First-principles data

crystal; symmetry; case; observed; method; remark; result
CoCuBi; F-43m, No. 216; -; -; r2SCAN+rVV10; -; net magnetic moment μ 0.56 μB per atom
Hf3Zr3VBi2; P-62m; -; -; DFT (PBEsol); -; density of states N(E) averaged over approximately EF ± 0.2 eV 0.797 states/eV per atom
MoAs2; Cmc2_1, No. 36; -2% biaxial strain in the (001) plane; unstrained MoAs2 (C2): volume = 16.77 Å³/atom (diffraction); PET-OMat-S (machine-learned potential); -; cell volume per atom 16.8 A^3/atom
AgRa2ReO6; Fm-3m, No. 225; -; -; r2SCAN meta-GGA; -; cell volume per atom 15.6 A^3/atom
UCuSn; P63/mmc; +2% biaxial strain in the (0001) plane; -; AM05; -; net magnetic moment μ 0.83 μB per atom
Au4AgGa; Cmmm, No. 65; -; -; SG4; -; cell volume per atom 16.7 A^3/atom
YGaSnSi; P4/mmm, No. 123; +3% biaxial strain in the (110) plane; -; DFT (PBEsol); -; cell volume per atom 21.4 A^3/atom
CrCo2Sn; Fm-3m, No. 225; -; -; optB86b-vdW; -; "density of states N(E) averaged over approximately EF ± 0.2 eV 0.641 states/eV per atom; mean carrier speed at the Fermi energy 1.777 10⁵ m/s; spin polarisation near the Fermi level 94.39 %; largest local magnetic moment (spin contribution) 2.234 μB"
MgV2P2O10; C2/m; -; -; HSE06 hybrid DFT; -; computed bandgap energy 3.66 eV
TiReTe4; P-3m1, No. 164; -; -; rev-vdW-DF2; -; density of states N(E) averaged over approximately EF ± 0.4 eV 0.701 states/eV per atom
Pb2Al2O5; Immm, No. 71; -; -; MACE-MPA-0 (machine-learned potential); -; bulk elastic modulus 34 GPa
Nb2CrRu; Fm-3m, No. 225; -; -; r2SCAN+SOC; -; computed bandgap energy 0.00 eV
Ca2LaNbO6; P2_1/c, No. 14; +0.5% uniaxial strain along [001]; -; DFT (PBEsol); -; electron effective mass 1.12 m0
MnFe3PtNi3; Cm; +2.4% shear strain between [010] and [001]; -; DFT (PBEsol); not the ground state; "density of states N(E) averaged over approximately EF ± 0.2 eV 1.268 states/eV per atom; spin polarisation near the Fermi level 0.63 %; largest local magnetic moment (spin contribution) 2.516 μB; strain energy per atom 2.027 meV/atom; τ 2.365 GPa"
Pb2RuTaO6; P4/mmm; at 5 GPa; -; HSE06 hybrid DFT; -; largest local magnetic moment (spin contribution) 0.768 μB
ZrNi6Ge6; P6/mmm, No. 191; -; -; r2SCAN meta-GGA; -; cell volume per atom 13.3 A^3/atom
ScAg4Sn; F-43m, No. 216; -; -; SevenNet-0 (machine-learned potential); -; cell volume per atom 20.1 A^3/atom
B19 WIr; -; +2.4% uniaxial strain along [001], other dimensions held; -; r2SCAN meta-GGA; -; "density of states N(E) averaged over approximately EF ± 0.2 eV 0.650 states/eV per atom; strain energy per atom 15.61 meV/atom; uniaxial stress (tension positive) 13.39 GPa"
SnWS4; P-4m2, No. 115; on the lattice of TiSnS4; -; HSE06 hybrid DFT; -; computed bandgap energy 0.00 eV
ordered Mo0.25W0.75Te2; Cc, No. 9; -; -; rVV10; -; formation enthalpy -0.05 eV atom⁻¹
POF; P2_1, No. 4; +3.6% uniaxial strain along [001]; -; rVV10; -; electron effective mass 1.68 m0
Zr3C2N; Immm, No. 71; -; -; PET-OMAD-S (machine-learned potential); -; cell volume per atom 12.4 A^3/atom
InBi4Se7; P-3m1, No. 164; -1% biaxial strain in the (0001) plane; -; rVV10; -; "strain energy per atom 1.183 meV/atom; mean biaxial stress (tension positive) -0.616 GPa"
WGe2; I4/mmm, No. 139; -1.2% biaxial strain in the (110) plane; -; HSE06 hybrid DFT; -; "density of states N(E) averaged over approximately EF ± 0.2 eV 0.090 states/eV per atom; strain energy per atom 7.119 meV/atom; mean biaxial stress (tension positive) -6.513 GPa"